Task: estimate the PBEsol result for ScLuO3 (space group R-3c).
Answer: ΔH_f -3.49 eV atom⁻¹

Task: estimate the revTPSS result for FeNi (space group R-3m) (fixed FePd cell).
Answer: near-Fermi-level density of states (DOS, window half-width ≈ 0.2 eV) 1.352 states/eV per atom, Fermi velocity averaged over the Fermi surface 2.733 10⁵ m/s, spin polarization ratio near the Fermi energy -75.02 % and maximum spin magnetic moment on a single atom 2.949 Bohr magnetons
Measurements on unstrained Fe0.5Ni0.5 (alloy, Fm-3m) find an ordered moment of 2.54 μB (single crystal, for Fe, 300 K, disordered, neutron scattering).

Q: What does LDA give for Bi₆S₂Se₃Te₄ (space group Cm) (remark: doubtful: the gap is so narrow that the bands may be crossed or inverted)?
A: The calculated VBM–CBM gap is 0.09 eV.

Task: estimate the HSE03 result for a free-standing 2D crystal of Sc₂Se₂Te (biaxially strained in plane by -0.75%) (remark: doubtful).
Answer: VBM depth below vacuum 5.70 eV

Q: What does PBEsol give for NaCl-type yttrium arsenide?
A: The V/N is 23.7 Å³/atom.
As measured, it has a volume of 24.21 Å³/atom (diffraction).

Task: estimate the HSE06@PBE result for Y₂TaNbO₈ (space group C2) ([010] axis strained by +3%, remaining dimensions unchanged).
Answer: calculated direct gap E_g,dir 5.963 eV

Task: estimate the rev-vdW-DF2 result for GeSiN₂O (space group Cc).
Answer: CBM effective mass 0.42 m₀

Task: estimate the r2SCAN result for barium nickel tungstate (Ba₂NiWO₆) (space group Fm-3m) (remark: doubtful).
Answer: CBM effective mass 0.89 m₀

Q: What does PBEsol give for lithiated spinel lithium nickel oxide?
A: The V/N is 8.3 Å³/atom.

Task: estimate the MACE-MPA-0 (machine-learned potential) result for wurtzite aluminum phosphide (at 0.5 gigapascals).
Answer: V/N 20.7 Å³/atom

Task: estimate the LDA result for ScBN₂ (space group R-3m).
Answer: near-Fermi-level density of states (DOS, window half-width ≈ 0.2 eV) 0.024 states/eV per atom

Task: estimate the BLYP result for Al2NbRu3 (space group P4/mmm).
Answer: calculated VBM–CBM gap 0.00 eV

Task: estimate the LDA result for NaRb3H4 (space group Pmmm).
Answer: V/N 21.6 Å³/atom

Q: What does r2SCAN give for Cd4SeTe3 (space group I-42m)?
A: The CBM effective mass is 0.09 m₀.

Task: estimate the r2SCAN result for W4S3Se5 (space group P3m1) (P3m1 order with 10% unlike pairs) (remark: doubtful: it includes the strain energy of another functional's geometry).
Answer: ΔH_f -0.69 eV atom⁻¹

Q: What does PBEsol give for Mn₃AlC (space group Pm-3m) (spin-unpolarized)?
A: The V/N is 10.4 Å³/atom.

Task: estimate the PET-OMat-S (machine-learned potential) result for Ni₂CN (space group P4/mmm) (remark: without LO-TO splitting).
Answer: highest optical phonon frequency at Γ 291 cm-1

Q: What does PBEsol give for ScInN2 (space group R-3m) (-3.6% biaxial strain in the (0001) plane)?
A: The cell length a is 3.129 Å, the c-axis length is 15.86 Å, the density ρ is 6.953 g/cm^3, the average nearest-neighbor distance is 2.220 Å, the shortest In–neighbor distance in the first coordination shell is 2.278 Å and the longest In–neighbour distance in the first coordination sphere is 2.278 Å.

Task: estimate the LAK result for Mg₃SeTe₂ (space group Imm2) (biaxially strained by +1.5% in the (010) plane).
Answer: strain energy per atom 3.186 meV atom⁻¹ and average in-plane stress (tensile positive) 1.077 GPa

Task: estimate the r2SCAN result for Ge3Si (space group P63mc).
Answer: calculated VBM–CBM gap 0.47 eV

Q: What does PBE give for L12 MgAg₃ (space group Pm-3m)?
A: The near-Fermi-level density of states (DOS, window half-width ≈ 0.2 eV) is 0.297 states/eV per atom, the Fermi velocity averaged over the Fermi surface is 12.02 10⁵ m/s, the modulus of rigidity (Hill average) is 27.40 GPa, the Young's modulus (Voigt–Reuss–Hill average) is 73.58 GPa, the second-order elastic constant C11 is 96.92 GPa and the second-order elastic constant C12 is 68.57 GPa.

Task: estimate the PBE result for Y₄MnFe₂B₆ (space group R-3m).
Answer: maximum spin magnetic moment on a single atom 3.700 Bohr magnetons

Task: estimate the MACE-MPA-0 (machine-learned potential) result for S₂MoO₉ (space group P-3m1).
Answer: bulk modulus B_0 149 GPa

Q: What does r2SCAN give for indium (In) (space group R-3m)?
A: The near-Fermi-level density of states (DOS, window half-width ≈ 0.4 eV) is 0.404 states/eV per atom.

Q: What does rev-vdW-DF2 give for Sn₃SeO₆ (space group P-1) (+1.6% (001) biaxial strain, out-of-plane dimension fixed)?
A: The strain energy per atom is 1.505 meV atom⁻¹ and the average in-plane stress (tensile positive) is 1.202 GPa.

Task: estimate the PET-OMAD-S (machine-learned potential) result for AgCu2Sn (space group P-6m2) (+1.6% biaxial strain in the (0001) plane).
Answer: strain energy per atom 3.123 meV atom⁻¹ and average in-plane stress (tensile positive) 1.552 GPa

Task: estimate the PBE+D3(BJ) result for Rb₄PBr (space group P-6m2) (remark: doubtful).
Answer: near-Fermi-level density of states (DOS, window half-width ≈ 0.2 eV) 0.054 states/eV per atom

Q: What does PBE give for LiCo₆P₄ (space group P-6m2) (biaxially strained by +1.5% in the (10-10) plane)?
A: The near-Fermi-level density of states (DOS, window half-width ≈ 0.4 eV) is 0.614 states/eV per atom, the strain energy per atom is 5.489 meV atom⁻¹ and the average in-plane stress (tensile positive) is 5.265 GPa.

Q: What does LDA give for Sc₂MnS₄Cl₂ (space group I4/mmm)?
A: The V/N is 26.4 Å³/atom.

Q: What does PBE+D3(BJ) give for Sb₃AlB₂P₆ (space group P31m)?
A: The near-Fermi-level density of states (DOS, window half-width ≈ 0.4 eV) is 0.213 states/eV per atom.

Q: What does HSE06 give for chalcopyrite silver indium sulfide (space group I-42d)?
A: The calculated VBM–CBM gap is 0.97 eV.
Experimentally, it has a band gap of 1.9 eV (chalcopyrite, direct, at unspecified low temperature, electroreflectance).

Q: What does SevenNet-0 (machine-learned potential) give for Sc2InAl3Mg3O12 (space group Cm)?
A: The ΔH_f is -2.89 eV atom⁻¹.